Computed values

| Crystal | Space group | System | experiment | Functional | Result |
|---|---|---|---|---|---|
| CdI2-type MgI2 | P-3m1 | - | a = 4.14, c = 6.9 Å (CdI2 type), density = 4.43 g/cm³ (observed density) | r2SCAN+D3(BJ) | lattice constant a 4.154 Å; lattice constant c 6.903 Å; density 4.477 g/cm³; mean distance to the nearest neighbour 2.921 Å; shortest distance from Mg to its first shell of neighbours 2.921 Å; longest distance from Mg to its first shell of neighbours 2.921 Å |
| BaCu₂O₂ | I4₁/amd | -4.5% (100) biaxial strain | unstrained BaCu2O2 (I41/amd): volume = 16.48 Å³/atom (diffraction) | PBE | volume 16 Å³/atom |
| ordered Cd₀.₆₂₅Zn₀.₃₇₅S₀.₈₇₅Se₀.₁₂₅ | P3m1 | - | - | PET-OMat-S (machine-learned potential) | bulk modulus 55 GPa |
| Ba₂AlTaO₆ | Fm3̄m | - | - | PBEsol | density 7.682 g/cm³; mean distance to the nearest neighbour 2.138 Å; lattice constant a 7.938 Å; mean distance from the Al site to its 6 nearest neighbours 1.966 Å |
| calcite-type AlBO₃ | - | - | volume = 7.91 Å³/atom (diffraction) | PBEsol | volume 8 Å³/atom |
| B3 AgBr | - | - | AgBr (Fm-3m): band gap = 2.81 eV | PBEsol | calculated band gap 0.9 eV |
| perovskite Ti₃AlN | - | - | - | r2SCAN | volume 14 Å³/atom |
| In₆N₅P | Cm | - | - | PBEsol | volume 17 Å³/atom |
| VWB4 | P-6m2 | - | - | PBE | density of states within about 0.4 eV of the Fermi level 0.304 states/eV per atom |
| PdAg2Cu3Sn2 | Pm | - | - | PBE | volume 17 Å³/atom |
| Cu₂SnP₂Cl₂ | Fmm2 | +1.2% [001] uniaxial strain | - | PBE+D3(BJ) | longest distance from P to its first shell of neighbours 2.244 Å; mean transverse strain -0.248 % |
| fluorite-type BaBr₂ | - | - | - | PET-MAD-S 1.6 (machine-learned potential) | shear modulus (Hill average) 10.14 GPa; Young's modulus (Hill average) 26.86 GPa; elastic constant C11 45.15 GPa; elastic constant C12 15.52 GPa; elastic constant C44 7.84 GPa; Poisson's ratio (Hill average) 0.324 |
| La₂RuAlO₆ | I4/m | +1.2% [001] uniaxial strain | - | PBE | mean transverse strain -0.426 % |
| NiZrNb₂O₈ | P2 | - | - | PBE+U | energy of formation -3.0 eV/atom |
| ordered Ga₀.₅Al₀.₅As | Cm | +2% (001) biaxial strain | - | PBE0@PBE | calculated band gap 2.0 eV |
| AlGa₂N₃ | Cmc2₁ | +3.6% [010] uniaxial strain | AlGa2N3 (alloy, P63mc): band gap = 4.09 eV (film, photoluminescence peak) | HSE06@PBE | calculated band gap 3.8 eV |